Simulation summary

Q: What does r2SCAN give for ReB2-type MnB2?
A: The incompressibility is 261 GPa.
When MnB2 (P6/mmm) is measured, the bulk modulus is 169.9 GPa (powder, X-ray diffraction in a diamond anvil cell).

Q: What does HSEsol give for In17AgSb6S36 in Pm, no. 6?
A: The formation energy per atom is -0.52 eV/atom.

Q: What does r2SCAN give for AlRb3O3 in C2/m, no. 12?
A: The computed bandgap is 3.42 eV.

Task: estimate the r2SCAN result for BiNi2Te in P4mm, no. 99.
Answer: atomic volume 21.2 Å³ per atom

Task: estimate the r2SCAN+rVV10 result for YSi in Cmcm, no. 63.
Answer: density 4.40 g/cm³, energy relative to competing phases 40 meV per atom, energy of cohesion 5.46 eV/atom and total density of states (TDOS) at EF 0.45 per eV per atom
Experimentally, YSi (BCr type, Cmcm) has a density of 4.54 g/cm³.

Q: What does r2SCAN give for AlInCu2SeS3 in P1, no. 1?
A: The atomic volume is 20.5 Å³ per atom.

Task: estimate the PBEsol result for the (011) PdRbCsGe2 surface in P-1, no. 2.
Answer: surface energy σ 0.25 J m-2

Q: What does r2SCAN give for filled skutterudite Fe4YP12?
A: The density is 4.87 g/cm³, the energy relative to competing phases is 31 meV per atom, the energy of cohesion is 4.27 eV/atom and the total density of states (TDOS) at EF is 0.37 per eV per atom.

Q: What does r2SCAN give for GeNb2MoS6 in P6_322, no. 182?
A: The incompressibility is 74 GPa.

Q: What does r2SCAN+U give for CeNi2O4 in P4/nmm?
A: The shear modulus G is 67 GPa and the E is 177 GPa.

Q: What does r2SCAN give for the (01-12) GaZnYGe surface in P-3m1, no. 164?
A: The surface energy σ is 0.88 J m-2.

Q: What does r2SCAN+rVV10 give for the (001) Ir2CsS4 surface in Pm, no. 6?
A: The surface energy σ is 0.29 J m-2.

Q: What does PBEsol+U+V (U and V by linear response) give for V3Ca5O13 in P6_3/m, no. 176 (element: V)?
A: The PBEsol+U+V max. site moment is 0.84 Bohr magnetons.

Task: estimate the HSE06 result for AgBa2Sb in Fm-3m, no. 225.
Answer: computed direct band gap 0.90 eV

Task: estimate the r2SCAN result for ScTaC2 in Fd-3m.
Answer: density 8.88 g/cm³, energy relative to competing phases -37 meV per atom, energy of cohesion 7.61 eV/atom and total density of states (TDOS) at EF 0.13 per eV per atom

Task: estimate the HSE06 result for Be3Bi2S6 in I-43m, no. 217.
Answer: computed direct band gap 3.42 eV and computed band-gap energy (incl. SOC) 2.81 eV